Simulation summary

CaCuO2 (P4/mmm), Pt substituting for Ca, 1 in 8 by LDA → D(E) averaged from about 0.4 eV below to about 0.4 eV above E_F 0.314 states/eV per atom
Zr₃TaSe₈, freestanding sheet by r2SCAN+SOC → D(E) averaged from about 0.4 eV below to about 0.4 eV above E_F 0.312 states/eV per atom
Cu2SnTe3 (Imm2), Hg substituting for Cu, 1 in 10 by GGA-PBEsol (remark: doubtful: it relaxed to a cell whose proportions differ from the given one's by over 8%) → D(E) averaged from about 0.4 eV below to about 0.4 eV above E_F 0.326 states/eV per atom
Ta₂CrS₆ (#12), neutral point defect Vac_S (next to 1 Cr and 2 Ta), 36-atom cell by r2SCAN+rVV10 (remark: doubtful: the cell isn't fully relaxed) → D(E) averaged from about 0.4 eV below to about 0.4 eV above E_F 0.245 states/eV per atom, spin polarization ratio near the Fermi energy -31.52 %, net μ_spin per cell 10.28 μB, largest single-site spin moment (m_max) 2.748 μB
TaNi6Zn (P4/mmm), Sn substituting for Ta, 1 in 4 by r²SCAN → D(E) averaged from about 0.4 eV below to about 0.4 eV above E_F 0.615 states/eV per atom, spin polarization ratio near the Fermi energy -37.24 %, net μ_spin per cell 3.303 μB, largest single-site spin moment (m_max) 0.402 μB
VMn₃Te₈, point defect Ga_Mn in a sheet, 1 in 9 by optB88-vdW → D(E) averaged from about 0.4 eV below to about 0.4 eV above E_F 0.528 states/eV per atom, spin polarization ratio near the Fermi energy 33.20 %, largest single-site spin moment (m_max) 3.150 μB
BaAu4In6 (P-6m2), neutral Au-on-In antisite (11-fold site), 33-atom cell by GGA-PBEsol → D(E) averaged from about 0.4 eV below to about 0.4 eV above E_F 0.366 states/eV per atom
Ti2NbWCu2 (P4mm) by BEEF-vdW → D(E) averaged from about 0.4 eV below to about 0.4 eV above E_F 0.787 states/eV per atom, ΔH_mix relative to TiWCu (P4/nmm) and TiNbCu (P4/nmm) 4.943 meV per atom
Sc₅BiTe₄ (#71), neutral point defect Vac_Sc (site 3 of 3), 30-atom cell by HISS → D(E) averaged from about 0.4 eV below to about 0.4 eV above E_F 0.481 states/eV per atom
SrNiSe₂ (#63) by optB88-vdW → D(E) averaged from about 0.4 eV below to about 0.4 eV above E_F 0.488 states/eV per atom
Hf6PdIn2 (P-62m), neutral Hf vacancy (13-fold site), 27-atom cell by r²SCAN → D(E) averaged from about 0.4 eV below to about 0.4 eV above E_F 0.781 states/eV per atom
InGa₂Sb₃ (#20) by r2SCAN-L → D(E) averaged from about 0.4 eV below to about 0.4 eV above E_F 0.433 states/eV per atom
CaRhGa₃ (#107), neutral point defect Ga_Rh, 25-atom cell by LDA → D(E) averaged from about 0.4 eV below to about 0.4 eV above E_F 0.445 states/eV per atom
FeIr₄Co₃ (#12) by r²SCAN → D(E) averaged from about 0.4 eV below to about 0.4 eV above E_F 1.155 states/eV per atom, spin polarization ratio near the Fermi energy -9.37 %, largest single-site spin moment (m_max) 3.183 μB
α-Ti (P63/mmc), Sr substituting for Ti, 5.56% Sr by HSE → D(E) averaged from about 0.4 eV below to about 0.4 eV above E_F 0.730 states/eV per atom
RuNi₃Si₈ (#69) by rMS-RPBEl → D(E) averaged from about 0.4 eV below to about 0.4 eV above E_F 0.215 states/eV per atom
Mg₃PdAl₃Ge₂ (#189), point defect As_Ge, 25% As by HSE → D(E) averaged from about 0.4 eV below to about 0.4 eV above E_F 0.141 states/eV per atom
Ti₄VO₈ (#12), neutral point defect Va_O (next to 2 Ti and 1 V), 26-atom cell by r²SCAN → D(E) averaged from about 0.4 eV below to about 0.4 eV above E_F 0.356 states/eV per atom, spin polarization ratio near the Fermi energy 8.72 %, net μ_spin per cell 4.665 μB, largest single-site spin moment (m_max) 1.810 μB
CuAl2-type iron digermanide by GGA-PBEsol → D(E) averaged from about 0.4 eV below to about 0.4 eV above E_F 0.561 states/eV per atom, spin polarization ratio near the Fermi energy -31.57 %, largest single-site spin moment (m_max) 1.162 μB; vs observed: ordered moment = 1.2 μB (tetragonal Al2Cu type, for Fe)
WRh₃ (#194), point defect Lu_W, 1 in 6 by r²SCAN → D(E) averaged from about 0.4 eV below to about 0.4 eV above E_F 0.658 states/eV per atom
V₄C₂PS (#187) by LDA → D(E) averaged from about 0.4 eV below to about 0.4 eV above E_F 0.613 states/eV per atom
FeCoSi (#62) by optB86b-vdW → D(E) averaged from about 0.4 eV below to about 0.4 eV above E_F 1.156 states/eV per atom, spin polarization ratio near the Fermi energy -26.77 %, largest single-site spin moment (m_max) 1.328 μB
La₂Pd₄As₃Te (#115), neutral point defect As_Pd (site 3 of 3), 30-atom cell by HSE → D(E) averaged from about 0.4 eV below to about 0.4 eV above E_F 0.351 states/eV per atom
uranium nitride chloride (#129), point defect Se_Cl, 25% Se by r²SCAN (remark: doubtful: the cell isn't fully relaxed) → D(E) averaged from about 0.4 eV below to about 0.4 eV above E_F 0.712 states/eV per atom, spin polarization ratio near the Fermi energy 99.79 %, net μ_spin per cell 7 μB, largest single-site spin moment (m_max) 1.915 μB